DFT results

Compound, Symmetry, Case, lab value, Theory, Remark, Result
NbNO, "I41md, no. 109", -, -, RPBE, -, direction-averaged hole mass m_h (harmonic mean) 0.505 m_0
PbCdSSe, "P-6m2, no. 187", -, -, rev-vdW-DF2, -, length of lattice vector a 4.786 angstrom; unit-cell edge length c 13.35 angstrom; density 5.399 g/cm³; mean nearest-neighbour (NN) spacing 2.680 angstrom
NiBNP, "P-6m2, no. 187", -, -, DFT (LDA), doubtful, mean Fermi velocity ⟨v_F⟩ 2.885 10⁵ m/s
Ce4AuAgCu2, "Pmmm, no. 47", -, -, PET-OMat-S (machine-learned potential), -, lowest zone-centre optic mode frequency (negative when imaginary) -27.96 cm^-1
α-chromium sesquioxide, -, (0001)-plane biaxial strain: -3%, unstrained Cr2O3 (R-3c): volume 9.64 Å³/atom (diffraction), CHGNet 0.3.0 (machine-learned potential), -, cell volume per atom 10.0 Å3/atom
TaW6, "Fmmm, no. 69", -, -, PET-OMAD-S (machine-learned potential), -, Voigt–Reuss–Hill shear modulus 106.6 GPa; VRH-averaged elastic modulus E 283.3 GPa
CdCoF4, "Cmmm, no. 65", -, -, vdW-DF-cx, -, cell volume per atom 13.6 Å3/atom
Bi2RuFeO6, R3, +1.5% uniaxial strain along [0001], -, DFT-PBE, -, net magnetic moment μ 0.40 μB/atom
TaNbP2, Imm2, -1% biaxial strain in the (010) plane, -, DFT-PBEsol, -, length of lattice vector a 3.274 angstrom; lattice constant b 3.349 angstrom; unit-cell edge length c 11.18 angstrom; density 9.097 g/cm³; mean nearest-neighbour (NN) spacing 2.503 angstrom; shortest P nearest-neighbour distance 2.496 angstrom
ordered Zr0.5Ti0.5O2, "Cmmm, no. 65", -, "Zr0.5Ti0.5O2 (zirconium titanate, Zr/Ti disordered, Pbcn): highest zone-centre phonon 790 cm⁻¹ (powder, Raman spectroscopy)", DFT-PBE, without LO-TO splitting, top zone-centre optical mode 761 cm^-1
WC-type niobium(III) nitride, "P-6m2, no. 187", (11-20)-plane biaxial strain: -0.75%, -, SevenNet-l3i5 (machine-learned potential), -, lowest zone-centre optic mode frequency (negative when imaginary) 441.0 cm^-1
SnSSe, -, "two-dimensional crystal, uniaxial strain of +2.25% in the sheet plane, transverse to the shortest primitive vector, no Poisson relaxation", -, DFT-PBE, -, ionisation energy 6.16 eV
CuIr, "P-6m2, no. 187", -, -, DFT-PBE, doubtful, electronic DOS in a window of about ±0.2 eV centered on the Fermi energy 1.285 states/eV per atom; Drude plasma frequency for light polarized along c 4.111 eV
Al2NP, "P3m1, no. 156", -, -, PET-OMat-S (machine-learned potential), -, elastic stiffness coefficient c44 52.57 GPa; ν (Hill average) 0.281; Vickers hardness H_V from an empirical formula 8.805 GPa; longitudinal sound velocity v_l (polycrystalline) 8.432 km/s; transverse sound velocity v_t of the polycrystalline aggregate 4.653 km/s; Debye temperature (elastic) 622.5 K
CdSnCu2Se4, "C2, no. 5", -, -, r²SCAN+D3(BJ), -, electronic DOS in a window of about ±0.4 eV centered on the Fermi energy 0.443 states/eV per atom
ordered Si0.5Ge0.5NF, "Cmmm, no. 65", pressurized to 6 GPa, -, HSE06@PBE, -, calculated VBM–CBM gap 2.88 eV
In2GaAl3N6, Cm, -, -, PBE+D4, doubtful: it includes the strain energy of another functional's geometry, formation energy from the elements -0.84 eV/atom
Hf2ZrGeO8, "Pmm2, no. 25", -, -, rSCAN, -, calculated direct band gap 1.414 eV
SrBi2O6, "P-31m, no. 162", -, -, BLYP, -, lowest zone-centre optic mode frequency (negative when imaginary) 69.49 cm^-1
W2SnReS8, "P3m1, no. 156", -, -, LAK, doubtful: it includes the strain energy of another functional's geometry, formation energy from the elements -0.47 eV/atom
ordered AlAs0.75Sb0.25, "Cm, no. 8", -, -, DFT-PBE, -, shortest As nearest-neighbour distance 2.464 angstrom; distance from As to its farthest first-shell neighbor 2.524 angstrom
HfSn2SiO8, "Pmmm, no. 47", "under biaxial strain of +2% in the (001) plane, other dimensions fixed", -, rSCAN, -, electron effective mass 0.28 m_0
germanium(II) sulfide (GeS), -, "two-dimensional crystal, both in-plane lattice constants changed by +1.5%", -, HSE06@PBE, -, ionisation energy 5.63 eV
B2 NiGa, Pm-3m, -3% biaxial strain in the (110) plane, -, DFT-PBE, -, electronic DOS in a window of about ±0.2 eV centered on the Fermi energy 0.412 states/eV per atom; mean Fermi velocity ⟨v_F⟩ 7.373 10⁵ m/s